Simulation summary

amorphous In-Ga-Zn-O (In:Ga:Zn = 1:1:2), O atom (bonded to 3 In and 1 Zn; 3.74 Å from the defect) at interstitial H (charge -1; as a hydroxyl; nearest metals Ga at 2.3 Å, Ga at 2.4 Å, In at 2.8 Å, In at 2.8 Å and Zn at 2.9 Å) by DFT (r2SCAN) (remark: such values missed their lab check; a learned potential made the glass; it may ionize in a larger cell; metals trap two of the electrons, and in HSE06 such forms are almost never as stable as charge +1; includes a lasting rearrangement of the glass; the sign means little, as η is near 1) => ¹⁷O C_Q -2.46 MHz, EFG tensor asymmetry 0.94
OH-terminated α-Al2O3(0001) with 15.3 bridging OH nm⁻², band of the Hf-O stretch of OH bonded to Hf (mixed with the symmetric Al-O stretch of OH bonded to two Al and Hf; one mode per cell) at the reacting site after the step O-HfCl3* + H2O → O-HfCl2(OH)* + HCl (earlier: HfCl4 binds at O-H and loses Cl as HCl), 1.4 nm² cell by rev-vdW-DF2 (remark: such values missed their lab check in r2SCAN+rVV10; the product may have lower forms; less sure, as it couples to atoms that were held) => harm. freq. 580 1/cm
amorphous HfO2 with 6.7 OH per 100 Å², then with 6.7 OH per 100 Å² replaced by Cl, recoil ejection of HfCl4 from the surface, kick along the outward normal to the group HfCl4 as a whole with ligands that it shared with its neighbours, which has 2 Hf-O and 4 Cl-Hf bonds to the surface and whose Hf lies 2.37 Å below the highest atom, 1.19 nm² cell at 0 K by DFT (r2SCAN) (remark: a learned potential made the glass) => average Bader charge on the bonded O neighbours prior to recoil -1.21 e
ZrO2(-111) (monoclinic, hydroxylated, bridging OH at 4.5 nm⁻²), C atom (bonded to 3 H and Al; C-Al 1.99 Å) of intact adsorbed AlMe2Cl, coverage 0.75 per nm² by r²SCAN on r²SCAN+rVV10 geometries (remark: partly dissociated, with a bond stretched by over 18%; a bond of the surface opens) => ground-state q_Bader(C) -0.65 e, Q_Bader of C (final state, incl. core-hole charge) -1.33 e, change in adsorbate Bader electron population from the ground state to the core-hole state (overestimates electron transfer) 0.14
NH2/NH-terminated β-Si3N4(0001) with 6.0 NH2 nm⁻² and 6.0 NH nm⁻², N atom (in a molecule with no bond to the surface; bonded to H, C and Si; one of 2 alike) of intact adsorbed SiH2(NHtBu)2, coverage 0.67 per nm² by r²SCAN ΔSCF on r²SCAN+rVV10 geometries (remark: not checked against measurements) => core-level N 1s binding-energy shift (relative to N bonded to H, C and Si in gaseous SiH2(NHtBu)2) -1.37 eV, initial-state part of the N 1s shift (relative to N bonded to H, C and Si in gaseous SiH2(NHtBu)2) -0.43 eV, final-state (screening) part of the N 1s shift (relative to N bonded to H, C and Si in gaseous SiH2(NHtBu)2) -0.94 eV
a Si dangling bond (backed by two C and one N) with added O near the interface of nitrided SiO2 on 4H-SiC(11-20), 0.7 Å into the 4H-SiC from interface 2 by hybrid DFT (HSE06) (remark: one site in one model; the site was built around H, so may be tight; a lower structure may be missing; the passivant also bonds to other atoms; not checked against measurements) => O binding energy at fixed charge state q = +1 (free-atom reference, positive = bound) 2.63 eV
ScPtGa in Pnma, no. 62 by DFT (PBEsol) => unit-cell parameter a 6.2665 Å, b-axis length 4.3255 Å, c 7.4889 Å [observed: a = 6.308, b = 4.334, c = 7.514 Å (Guinier powder XRD, on the paper's own axes)]
Ge, complex formed by a Li interstitial defect and a substitutional B dopant, in its lowest form at each charge by DFT (r2SCAN) => minimum principal component of the elastic dipole tensor for q = 0 (positive = expansive) -7.4 eV, P_2 (q = 0), elastic dipole tensor eigenvalue with P_1 ≤ P_2 ≤ P_3 (positive for expansion) -5.9 eV, maximum eigenvalue of the elastic dipole tensor P_ij for q = 0 (positive = expansive) -5.9 eV
amorphous In-Ga-Zn-O (In:Ga:Zn = 2:3:1), O atom (bonded to 2 In, 1 Ga and 1 Zn; 2.15 Å from the defect) at an O vacancy with one H 6.0 Å away (charge -1; as H on metal; the missing O was bonded to 1 In and 2 Ga; the metals nearest to the vacant site are In at 2.0 Å, Zn at 2.3 Å, Ga at 2.5 Å, Ga at 3.0 Å and In at 3.1 Å) by LAK on r²SCAN geometries (remark: such values missed their lab check; a learned potential made the glass; it may ionize in a larger cell; metals trap two of the electrons, and in HSE06 such forms are almost never as stable as charge +1) => ¹⁷O C_Q 3.31 MHz
Si, complex formed by a F interstitial defect and a substitutional Pt dopant, net spin 0 μB at charge +1 and 1 μB at charge 0, in a metastable form at charge 0 by DFT (r2SCAN) (remark: it has rearranged away from the named sites; this method missed its lab check) => donor level (+1/0) above E_v 0.62 eV, donor level (+1/0) below E_c 0.15 eV
Si0.5Ge0.5(100)-(2×1), with one F on each dimer atom, etch step (*Ge)GeF3 + H(g) → *Ge• + GeHF3(g) (H• breaking the last Ge-Ge back bond; once the site has reacted with 2 F2), 1.22 nm² cell by HSE06-D3(BJ)//r²SCAN+rVV10 with a ωB97M-V cluster correction (remark: r2SCAN+rVV10 missed its lab check on barriers; its electronic state is in doubt; no saddle was found; one random arrangement of the alloy; semilocal DFT tends to lower or remove radicals' barriers) => maximum energy climb along the path through desorption, from any state to a later one 0.64 eV
the reaction Rh(hfac)(CO)2* → Rh(CF3C(O)CC(CF3)O)(CO)2* + H* on Rh(111) precovered with 15.9 Zn per nm², 1.57 nm² cell, hfac: hexafluoroacetylacetonate by harmonic transition-state theory on RPBE//rev-vdW-DF2 (remark: the barrier may be too high, as the path starts above the reactants' lowest state; may be too fast, as any rise to the separated fragments isn't counted) => log10 of the reactive sticking coefficient at 300 °C -38.5
the aqueous oxidation of the Si-Si bond of Si(SiH3)3-SiH3 (a cluster model of silicon) by H2O2 with F⁻, 3 further explicit waters, etchant at 1 mol/L, its parts already together, multistep oxidation by LC-ωPBE-D3(BJ)/SMD//B3LYP-D4 (remark: this method missed its lab check) => Gibbs free energy of the reactant complex relative to the separated reactants at 25 °C 21.0 kJ/mol, free energy of the bond-cleaved intermediate (no replacement group bound) with respect to the isolated reactants at 25 °C 53.9 kJ/mol, Gibbs energy of the second transition state relative to the separated reactants (2 Si-O bonds form, O-O breaks and H transfer, 25 °C) 126.0 kJ/mol, Gibbs energy ΔG of the post-reactive complex relative to the reactants at infinite separation (25 °C) -443.2 kJ/mol
cubic In2O3, B at the In position, C2-symmetric In site, charge +3, 1 unpaired electron, B relaxed off the site, no free-carrier scattering, 1e20 defects/cm³ by r²SCAN + T-matrix and Boltzmann transport (remark: this method missed its lab check on dopants that give free carriers; leaves out scattering by the defect's spin or reorientation) => mean phonon-defect scattering rate at 0.5 THz (mass perturbation only) 0.012 ns⁻¹, mean phonon-defect scattering rate at 1 THz (mass perturbation only) 0.18 ns⁻¹, mean phonon-defect scattering rate at 1.5 THz (mass perturbation only) 0.85 ns⁻¹, mean phonon-defect scattering rate at 2 THz (mass perturbation only) 2.5 ns⁻¹, mean phonon-defect scattering rate at 3 THz (mass perturbation only) 11 ns⁻¹, mean phonon-defect scattering rate at 4 THz (mass perturbation only) 35 ns⁻¹
beryllium- and germanium-codoped wurtzite GaN, with 16.7% and 16.7% of cation sites occupied, respectively, stress-free, one quasi-random Ga32Be8Ge8N48 cell by r²SCAN+rVV10 => average volume per cation 21.27 Å³, axial ratio c/a 1.628, mean u parameter 0.3765
amorphous In-Ga mixed oxide with a molar In-to-Ga ratio of 1:1, Ga atom (bonded to 4 O; 3.81 Å from the defect) at an O vacancy (charge 0; the missing O was bonded to 2 In and 1 Ga; nearest metals Ga at 1.6 Å, In at 2.0 Å, In at 2.3 Å, In at 3.6 Å and In at 3.7 Å) by LAK on r²SCAN geometries (remark: such values missed their lab check; a learned potential made the glass; the sign means little, as η is near 1) => ⁷¹Ga NMR quadrupolar coupling parameter C_Q -18.4 MHz